Computed values

DFT-PBEsol predicts that cerium(IV) germanate (space group #15) (at the lattice parameters of CeHfO4) has a mean NN distance of 1.887 Å and an average Ge-site bond length (6 nearest neighbors) of 2.118 Å.

DFT-PBEsol gives CaSnNP (space group R3m) a density of electronic states g(E) within roughly 0.2 eV on either side of the Fermi level of 0.114 states/eV per atom.

DFT-PBEsol predicts that the strontium scandium niobium oxide Sr2ScNbO6 (space group #15) has a lowest zone-centre optic mode frequency (negative when imaginary) of -62.44 cm⁻¹.

PBE+D3 predicts that ordered In0.5Al0.5Sb (space group #160) has a volume per atom of 32.7 Å3/atom.

DFT (LDA) predicts that the magnesium zinc sulfide MgZn2S3 (space group #9) has a m_e* of 0.20 m₀.

DFT-PBEsol predicts that Tl2SnSe3 (space group P-1) has a calculated band-gap energy of 0.52 eV. Experiment gives Tl2SnSe3 (Pnma) a band gap of 1.3 eV.

DFT-PBEsol gives LaScGa2O6 (space group P4/mmm) an enthalpy of formation of -2.38 eV/atom.

DFT-r2SCAN gives CdIn2O6Si (space group #87) a m_e* of 0.31 m₀.

PET-MAD-S 1.6 (machine-learned potential) gives ordered Cd0.6Hg0.2Mg0.1Zn0.1Te (space group #6) a volume per atom of 34.4 Å3/atom.

r2SCAN+D3(BJ) gives bcc elemental silver a density of electronic states g(E) within roughly 0.2 eV on either side of the Fermi level of 0.273 states/eV per atom, an avg. Fermi velocity v_F of 14.29 10⁵ m/s, a C11 of 104.6 GPa, a C12 of 111.9 GPa and a C44 of 66.33 GPa.

DFT-PBEsol gives Ag2CuLiLu4S8 (space group #8) (-1.5% (001) biaxial strain) a lattice constant a of 12.45 Å, a lattice constant b of 7.596 Å, a unit cell dimension c of 9.193 Å, a ρ of 6.435 g cm⁻³, a mean NN distance of 2.406 Å and a shortest Ag–neighbor distance in the first coordination shell of 2.405 Å.

AM05 gives VNbO4 (space group P21) (no spin) a volume per atom of 10.7 Å3/atom.

RPBE predicts that the tungsten vanadium selenide WVSe4 (space group #14) (AFM, alternating (001) planes) has a total magnetic moment per atom of 0.00 Bohr magnetons per atom.

DFT-PBEsol gives the tantalum antimonide Ta2Sb (space group #194) a density of electronic states g(E) within roughly 0.2 eV on either side of the Fermi level of 0.768 states/eV per atom.

WC predicts that CCrNTi (space group #160) (ε_biax = +2% in the (0001) plane, all other strains zero) (remark: not the ground state) has a density of electronic states g(E) within roughly 0.2 eV on either side of the Fermi level of 0.657 states/eV per atom, an avg. Fermi velocity v_F of 2.729 10⁵ m/s, a spin polarization near the Fermi level of 43.32 % and a maximum local spin moment of 1.810 μ_B.

PET-OMat-S (machine-learned potential) gives tetrataenite (FeNi) (external pressure of 1.5 GPa) a volume per atom of 11.1 Å3/atom. When FeNi (P4/mmm) at ambient pressure is measured, the volume is 11.49 Å³/atom (diffraction).

DFT-r2SCAN predicts that Lu2CH2 (space group #119) has a volume per atom of 19.8 Å3/atom.

DFT-HSE06 predicts that the calcium cadmium fluoride CaCdF4 (space group #123) (ε_biax = +1.6% in the (100) plane, all other strains zero) has a calculated band-gap energy of 6.02 eV.

LAK gives TlBiSe2 (space group R-3m) (at 1.5 GPa) a volume per atom of 31.2 Å3/atom.

PET-OMAD-S (machine-learned potential) predicts that GeSc2Se2Te2 (space group #44) has a lowest zone-centre optic mode frequency (negative when imaginary) of -69.76 cm⁻¹.

HSE06@PBE gives the lanthanum yttrium oxide La5YO9 (space group #146) a calculated band-gap energy of 5.69 eV.

DFT-r2SCAN predicts that the scandium aluminum silicide Sc3AlSi (space group #221) has a bulk elastic modulus of 64 GPa.

DFT-r2SCAN predicts that intermetallic TaCd3 (space group #221) (+0.5% (001) biaxial strain) has a ρ of 11.05 g cm⁻³, a mean NN distance of 3.014 Å, a shortest Cd–neighbor distance in the first coordination shell of 3.014 Å, a distance from Cd to its farthest first-shell neighbor of 3.030 Å and a strain perpendicular to the (001) plane of -0.551 %.

optB88-vdW gives B3CTi4 (space group #6) (+2.4% (001) biaxial strain) a density of electronic states g(E) within roughly 0.2 eV on either side of the Fermi level of 0.498 states/eV per atom.